Simulation summary

Q: What does HISS give for tetragonal NiRh₂InC in P4/mmm?
A: The C33 is 336.3 GPa, the C44 is 47.50 GPa, the polycrystalline Poisson's ratio ν (Hill average) is 0.348, the longitudinal acoustic velocity (polycrystalline average) is 5.833 km s⁻¹, the transverse sound velocity vt of the polycrystalline aggregate is 2.819 km s⁻¹ and the elastic Debye temperature θD is 405.6 K.

Task: estimate the r²SCAN result for NaBaAs in F-43m.
Answer: static dielectric constant ε0 10.3

Q: What does MS-PBEl give for rhombohedral MoWTaP₃ in R3?
A: The mean density of states in a window of roughly ±0.2 eV centred on EF is 0.478 states/eV per atom.

Q: What does LAK give for tetragonal GaAgSe₂ in P4̄m2 (+0.8% [110] uniaxial strain)?
A: The calculated band-gap energy is 0.57 eV.
In the lab, unstrained GaAgSe2 (I-42d) shows a band gap of 1.83 eV (direct).

Q: What does r²SCAN give for tetragonal TaP in I4₁md (-1.2% [001] uniaxial strain)?
A: The volume per atom is 15.6 A^3/atom.

Q: What does PBEsol give for rhombohedral AgMg₃Ba₂ in R3̄m (remark: without LO-TO splitting)?
A: The highest optical phonon frequency at Γ is 228 1/cm.

Task: estimate the PET-OMat-S (machine-learned potential) result for rhombohedral SnCdPb₂Se₄ in R3m.
Answer: softest optical mode frequency at q = 0 (negative if unstable) 29.16 1/cm

Q: What does PBEsol give for tetragonal In₂CuAgS₄ in I4̄ (at 4 gigapascals)?
A: The volume per atom is 21.1 A^3/atom.

Q: What does HSE06 give for tetragonal TiCdAg₂Te₄ in I4̄2m (remark: doubtful)?
A: The electron effective mass m* is 0.80 m_0.

Task: estimate the r2SCAN+SOC result for TlPS3 in Immm.
Answer: calculated band-gap energy 2.01 eV

Q: What does r2SCAN+D3(BJ) give for wurtzite MgTe?
A: The calculated minimum direct band gap is 3.267 eV.
When MgTe (P63mc) is measured, the band gap is 3.49 eV (β, wurtzite, direct).

Task: estimate the HSE06+D3(BJ) result for triclinic SnTiNb₂S₈ in P1̄ (+1.5% [001] uniaxial strain).
Answer: mean density of states in a window of roughly ±0.4 eV centred on EF 0.336 states/eV per atom, E_strained − E_unstrained 1.535 meV/atom and σ (uniaxial, tension positive) 1.755 GPa

Q: What does GFN1-xTB (tight binding) give for InAl2PAs2 in Imm2 (at 2 GPa)?
A: The volume per atom is 22.2 A^3/atom.

Q: What does HSE06 give for monoclinic Be₂RbF₅ in C2 ([001], [010] shear strain component = +2.25%)?
A: The calculated minimum direct band gap is 9.318 eV, the E_strained − E_unstrained is 0.266 meV/atom and the shear stress component is 0.254 GPa.

Task: estimate the BEEF-vdW result for triclinic Zn₂GeSiSb₃As in P1.
Answer: calculated band-gap energy 0.00 eV

Q: What does mBJ give for tetragonal CdKP in P4/nmm (remark: doubtful)?
A: The hole effective mass mh* harmonically averaged over directions is 0.728 m_0.

Task: estimate the SevenNet-l3i5 (machine-learned potential) result for trigonal Zn₆CuCa₂ in P3̄m1.
Answer: C44 23.43 GPa, polycrystalline Poisson's ratio ν (Hill average) 0.387, longitudinal acoustic velocity (polycrystalline average) 3.743 km s⁻¹, transverse sound velocity vt of the polycrystalline aggregate 1.606 km s⁻¹ and elastic Debye temperature θD 203.9 K

Q: What does PBEsol give for trigonal Zn₂KRbP₂ in P3̄m1?
A: The hole effective mass mh* harmonically averaged over directions is 0.185 m_0, the Hill-averaged shear modulus GH is 28.32 GPa, the modulus of elasticity (Hill average) is 68.84 GPa, the C11 is 117.6 GPa and the C12 is 32.95 GPa.

Task: estimate the PET-OMat-S (machine-learned potential) result for monoclinic B₂Al₂NAsP₂ in C2.
Answer: E_f -0.36 eV/atom

Q: What does PET-OMat-S (machine-learned potential) give for Ga3AlN2P2 in P3m1?
A: The softest optical mode frequency at q = 0 (negative if unstable) is 62.23 1/cm.

Task: estimate the LDA result for tetragonal Ga₂SSe₂ in I4₁md.
Answer: electron effective mass m* 0.20 m_0

Task: estimate the r²SCAN result for trigonal SnPb₂S₂Te in P3m1.
Answer: calculated minimum direct band gap 0.516 eV

Q: What does r²SCAN give for monoclinic Zn₂HgMgTe₂Se₂ in C2?
A: The calculated band-gap energy is 1.37 eV.

Q: What does PBEsol give for tetragonal Ga₄La in I4/mmm?
A: The softest optical mode frequency at q = 0 (negative if unstable) is 59.45 1/cm, the 300 K lattice-scattering resistivity in the basal plane is 18.52 μΩ·cm, the phonon-limited resistivity along the c axis at room temperature is 52.08 μΩ·cm, the electron-phonon interaction constant lambda is 0.483 and the electronic MFP λe (T = 300 K) is 7.199 nm.

Task: estimate the HISS result for orthorhombic VMoTa₂S₈ in Pmm2.
Answer: magnetic moment per atom 0.21 Bohr magnetons per atom

Task: estimate the r²SCAN result for trigonal Ga₂LaCaSi₂ in P3̄m1.
Answer: mean density of states in a window of roughly ±0.4 eV centred on EF 0.349 states/eV per atom and maximum zone-centre vibrational frequency of the computational cell 373.3 1/cm

Task: estimate the SCAN+rVV10 result for 2H-CuInO₂ in P6₃/mmc.
Answer: volume per atom 13.6 A^3/atom
Measurements on CuInO2 (R-3m) find a volume of 13.60 Å³/atom (diffraction).

Q: What does HSE06 give for 1T-PdSe₂ in P3̄m1 (+1% [0001] uniaxial strain)?
A: The softest optical mode frequency at q = 0 (negative if unstable) is 150.1 1/cm.

Task: estimate the r²SCAN result for tetragonal Al₂AuPt₂Ru in P4̄m2.
Answer: mean density of states in a window of roughly ±0.2 eV centred on EF 0.577 states/eV per atom, orientationally averaged unscreened plasma frequency 3.416 eV, ab-plane unscreened plasma frequency 3.896 eV, bare c-axis plasma frequency ωp,c 2.158 eV, ρ × λ (directional average) 18.43 10⁻¹⁶ Ω m² and ab-plane ρ × λ 14.18 10⁻¹⁶ Ω m²

Task: estimate the MACE-MPA-0 (machine-learned potential) result for rhombohedral Zn₂Mg₃O₅ in R3̄m.
Answer: C44 65.17 GPa, polycrystalline Poisson's ratio ν (Hill average) 0.282, longitudinal acoustic velocity (polycrystalline average) 7.485 km s⁻¹, transverse sound velocity vt of the polycrystalline aggregate 4.124 km s⁻¹ and elastic Debye temperature θD 638.2 K

Q: What does AM05 give for tetragonal Cu₃TaTi₄ in P4/mmm?
A: The E_f is -0.02 eV/atom.

Q: What does HSEsol give for trigonal CuIr₂Mg₆ in P3̄m1?
A: The volume per atom is 16.2 A^3/atom.